Simulation summary

CdZnSSe in Pmm2, Al substituting for Zn, under +0.75% of biaxial strain in the (100) plane ({100} on the underlying tetragonal axes), 1 in 8
functional: PBE
calculated widest gap in the density of states around E_F: 0.958 eV
calculated energy separation between the highest filled and lowest empty states: 0.000 eV
observed: Cd0.5Zn0.5S0.5Se0.5 (wurtzite, P63mc): band gap = 2.43 eV (film, 300 K, optical transmission)

Ge5Si7 in P1, Ga incorporated on the Ge sublattice (site 5 of 5), 1 out of 10
functional: r2SCAN
remark: doubtful: it includes the strain energy of another functional's geometry
substitution energy E_sub: 0.57 eV

wakefieldite (yttrium orthovanadate), neutral vanadium monovacancy, periodic cell with 36 atoms
functional: PBEsol
net magnetic moment of the simulation cell (spin only): 1.001 Bohr magnetons
maximum local spin moment: 0.349 Bohr magnetons

(100) BaAl4 surface in I4/mmm, slab thickness = 9.1 Å
functional: PBEsol
mean nearest-neighbor separation: 2.835 Å
geometric slab thickness excluding atomic radii: 7.016 Å
shortest interatomic distance: 2.647 Å